Computed values

When Ni2AuIn3 (Cccm, #66) (at 5 GPa) is calculated with DFT-PBEsol, the mean density of states in a window of roughly ±0.4 eV centred on EF is 0.428 states/eV per atom. We ran DFT-PBEsol on calcite-type GaBO3 and found that its atomic volume is 8.6 Å³ per atom. In experiments on it, the volume is 8.53 Å³/atom (100 K, diffraction). We ran PBE+D4 on B2AsSb (P-4m2) (remark: without LO-TO splitting) and found that its top zone-centre optical mode is 676 1/cm. We ran DFT-PBEsol on FeCoO2 (P4/mmm, #123) (+1.5% biaxial strain in the (001) plane, other dimensions held) (remark: not the ground state) and found that its ⟨dNN⟩ is 2.094 angstrom, its minimum first-shell coordination distance d_min of Fe is 2.094 angstrom and its longest Fe bond length in the first coordination shell is 2.146 angstrom. We ran DFT-PBEsol on K2MgH4 (I4/mmm) (+1.2% biaxial strain in the (001) plane) and found that its static k value is 8.1. When Hf3NbN4 (R-3m, #166) (-3% biaxial strain in the (0001) plane) is calculated with WC (remark: doubtful), the mean density of states in a window of roughly ±0.2 eV centred on EF is 0.356 states/eV per atom. We ran DFT-PBE on CrNi3Tl2Se4 (P-4m2, #115) (+0.5% uniaxial strain along [001]) and found that its net spin moment is 0.22 Bohr magnetons per atom. When InFeO3 (P6_3/mmc, #194) (-2% biaxial strain in the (0001) plane) is calculated with DFT-PBEsol, the atomic volume is 10.9 Å³ per atom. Measurements on unstrained InFeO3 (P63/mmc) find a volume of 11.67 Å³/atom (296 K, diffraction). We ran B3LYP on ScInN2 (Cmmm, #65) and found that its calculated electronic band gap is 2.76 eV. When Ga2AlSb3 (C2/m) (+2% biaxial strain in the (001) plane) is calculated with DFT-PBEsol, the atomic volume is 23.3 Å³ per atom. We ran SevenNet-0 (machine-learned potential) on YAl2Si2 (P-3m1, #164) (at 8 GPa) (remark: without LO-TO splitting) and found that its top zone-centre optical mode is 390 1/cm. When W2Mo2BP (P2_1, #4) is calculated with DFT-r2SCAN, the atomic volume is 14.0 Å³ per atom. When K5Cl4I (P4/mmm, #123) is calculated with DFT-PBE, the wavenumber of the lowest-lying optical phonon at the Brillouin zone centre (negative if imaginary) is -36.43 1/cm. We ran SevenNet-l3i5 (machine-learned potential) on Cu3Se2Te (P3m1, #156) and found that its atomic volume is 21.5 Å³ per atom. When SrGa2In2 (Imm2, #44) is calculated with DFT-PBE, the atomic volume is 26.1 Å³ per atom. We ran PET-OMAD-S (machine-learned potential) on YAl3O6 (R3, #146) (+2.4% uniaxial strain along [0001]) and found that its atomic volume is 9.8 Å³ per atom.